{"compound": "GeSi3O8", "space_group": "#47", "method": "MACE-MPA-0 (machine-learned potential)", "formation energy per atom [eV per atom]": -2.51}
{"compound": "CsKS", "space_group": "F-43m", "method": "GW (G₀W₀@PBE)", "calculated minimum direct band gap [eV]": 4.106}
{"compound": "NbRu", "space_group": "P4/mmm", "system": "+2.4% uniaxial strain along [110]", "method": "PET-OMat-S (machine-learned potential)", "volume per atom [Å³ per atom]": 16.2, "expt.": "unstrained NbRu (P4/mmm): volume = 15.88 Å³/atom (diffraction)"}
{"compound": "SrAl2PbO6", "space_group": "#123", "method": "GGA-PBE", "formation energy per atom [eV per atom]": -2.20}